Calculated properties

HSE gives a MoNb<sub>2</sub>(001) slab (I4/mmm, tetragonal) (19.4 Å film) a computed VBM–CBM gap of 0.0 eV.

DFT-LDA predicts that arsenic incorporated on the indium sublattice (As<sub>In</sub>) in CuAl2-type In<sub>2</sub>Ag (1 in 16) has a N(E) within ~0.4 eV of E<sub>F</sub> of 0.375 states/eV per atom.

HSE predicts that a Ti<sub>2</sub>CoS<sub>4</sub>(001) slab (C2/m, monoclinic) (10.2 Å film) has a N(E) within ~0.2 eV of E<sub>F</sub> of 0.368 states/eV per atom.

HSE gives the (101) surface of Ag4SnSb (P4/mmm) (13.6 Å film) a computed VBM–CBM gap of 0.0 eV.

r²SCAN gives Rh<sub>6</sub>ScAs<sub>4</sub> (P-6m2, hexagonal) a N(E) within ~0.4 eV of E<sub>F</sub> of 0.513 states/eV per atom.

r²SCAN gives a ZnMoNb<sub>2</sub>(110) slab (P4/mmm, tetragonal) (9.2 Å film) an average nearest-neighbor distance of 2.685 Å, a separation of the film's two opposite outermost atomic planes of 7.259 Å and a shortest nearest-neighbor distance of 2.641 Å.

r²SCAN predicts that an Al<sub>3</sub>NiCoRh(11-20) slab (P3m1, trigonal) (4.1 Å film) has a magnetic moment per atom of 0.2 μB per atom.

HSE predicts that zirconium incorporated on the lanthanum sublattice (Zr<sub>La</sub>) in CoLaH<sub>6</sub> (R-3m, rhombohedral) (1 in 4) has a computed largest eigenvalue gap in the neighborhood of the Fermi level of 1.794 eV and a computed HOMO-LUMO gap of 0.000 eV.

MACE-MPA-0+D3(BJ) (machine-learned potential) predicts that MoCa<sub>2</sub>N<sub>3</sub> (P-1, triclinic) has a VRH shear modulus G of 29.02 GPa, a Young's modulus (Voigt–Reuss–Hill average) of 78.14 GPa, a polycrystalline Poisson's ratio ν (Hill average) of 0.346, an isotropic aggregate V<sub>P</sub> of 5.435 km/s, a polycrystalline shear wave velocity of 2.634 km/s and a Θ<sub>D</sub> (elastic) of 361.9 K.

HSEsol gives GaMo<sub>4</sub>GeC<sub>2</sub> (P-6m2, hexagonal) a N(E) within ~0.4 eV of E<sub>F</sub> of 0.441 states/eV per atom.

HSE gives a CoCr<sub>2</sub>(110) slab (I4/mmm, tetragonal) (8.5 Å film) a N(E) within ~0.2 eV of E<sub>F</sub> of 0.542 states/eV per atom.

GGA-PBEsol predicts that a (10-11) film of Fe<sub>2</sub>BaH<sub>6</sub> (about 9 Å thick (on the ordered crystal's own axes)) has a N(E) within ~0.2 eV of E<sub>F</sub> of 0.236 states/eV per atom, a spin polarisation of the electronic states near the Fermi level of -33.87 % and a maximum site-projected spin moment of 2.366 μ_B.

HSE gives a neutral La vacancy in La2CuGa4Al3 (P-4m2) (30-atom cell, from the pure elements) (remark: doubtful: it includes the strain energy of another functional's geometry) a formation energy of 3.9 eV.

GGA-PBEsol predicts that a Fe<sub>2</sub>Yb(10-10) slab (P6<sub>3</sub>/mmc, hexagonal) (4.3 Å film) (remark: doubtful) has a N(E) within ~0.2 eV of E<sub>F</sub> of 2.534 states/eV per atom and a spin polarisation of the electronic states near the Fermi level of -61.52 %.

optB88-vdW predicts that a neutral W vacancy (site 1 of 3) in W3ReS2Se6 (Pm) (24-atom cell, from the pure elements) (remark: doubtful: it includes the strain energy of another functional's geometry) has a formation energy of 4.5 eV.

DFT-LDA gives bismuth incorporated on the sulfur sublattice (Bi<sub>S</sub>) in Cu<sub>3</sub>LaS<sub>3</sub> (R-3, rhombohedral) (1 in 12) (remark: doubtful: it includes the strain energy of another functional's geometry) a substitution energy E<sub>sub</sub> of 3.2 eV.

GGA-PBEsol gives a neutral indium vacancy defect (Vac<sub>In</sub>) (site 4 of 5) in GaIn<sub>5</sub>P<sub>3</sub>As<sub>3</sub> (Cm, monoclinic) (36-atom cell, from the pure elements) (remark: doubtful) a formation energy of 3.8 eV.

r²SCAN predicts that boron incorporated on the germanium sublattice (B<sub>Ge</sub>) in rutile germanium(IV) oxide (P4<sub>2</sub>/mnm, tetragonal) (25% B) has a computed largest eigenvalue gap in the neighborhood of the Fermi level of 2.220 eV and a computed HOMO-LUMO gap of 0.000 eV. When undoped GeO2 (rutile, P42/mnm) is measured, the band gap is 4.68 eV (10 K, optical absorption).

r2SCAN+D3(BJ)+SOC predicts that Pt2Pd4GeSi2 (P1) has a N(E) within ~0.4 eV of E<sub>F</sub> of 0.212 states/eV per atom.

GGA-PBEsol predicts that hafnium incorporated on the zirconium sublattice (Hf<sub>Zr</sub>) in zirconium monosulfide (ZrS) (P4/nmm, tetragonal) (1 in 16) has a N(E) within ~0.4 eV of E<sub>F</sub> of 0.588 states/eV per atom.

GGA-PBEsol predicts that an In<sub>3</sub>Ir<sub>2</sub>TiZr<sub>2</sub>(010) slab (Amm2, orthorhombic) (19.3 Å film) has a N(E) within ~0.2 eV of E<sub>F</sub> of 0.567 states/eV per atom.

r2SCAN+SOC predicts that Ta4CuGa (I422) has a N(E) within ~0.4 eV of E<sub>F</sub> of 0.656 states/eV per atom.

r²SCAN predicts that the (110) surface of PtAg2Cu3 (Pmmm) (4.4 Å film) has an average nearest-neighbor distance of 2.552 Å, a separation of the film's two opposite outermost atomic planes of 2.537 Å and a shortest nearest-neighbor distance of 2.465 Å.

r²SCAN gives Cs2BaCd2O4 (C2/m) (remark: doubtful) a reciprocal of the direction-averaged inverse hole effective mass of 2.038 m_e.

OFR2 gives Ag<sub>2</sub>RuFeO<sub>8</sub> (I-4, tetragonal) a computed VBM–CBM gap of 0.0 eV.

GGA-PBEsol gives SnV<sub>3</sub>Ge<sub>5</sub> (C2, monoclinic) a formation energy of -0.2 eV per atom.

HSE gives a neutral bismuth vacancy defect (Vac<sub>Bi</sub>) in Ge<sub>2</sub>BiGaTe<sub>5</sub> (R3m, rhombohedral) (36-atom cell) (remark: doubtful) a N(E) within ~0.4 eV of E<sub>F</sub> of 0.371 states/eV per atom.

r²SCAN predicts that IrY<sub>2</sub>Si<sub>2</sub> (C2/m, monoclinic) has a computed VBM–CBM gap of 0.0 eV.

MGGAC gives a (10-10) film of Hf<sub>6</sub>Sb<sub>2</sub>As (about 13 Å thick (on the ordered crystal's own axes), with Nb for the outermost Hf) a N(E) within ~0.2 eV of E<sub>F</sub> of 0.652 states/eV per atom.

r²SCAN predicts that La substituting for Ba (next to 5 Ba and 4 Ga) in Ba4AuGa (P4/mmm) (1 in 16) has a N(E) within ~0.4 eV of E<sub>F</sub> of 0.926 states/eV per atom.

DFT-LDA predicts that Si substituting for As (site 1 of 4) in In7GaAs4Sb4 (Pm) (1 in 8) has a computed HOMO-LUMO gap of 0.000 eV.

r²SCAN gives Ru2Co3Ni2 (Cm) (remark: doubtful) a lowest zone-center optical phonon frequency (negative if imaginary) of 130.6 cm-1.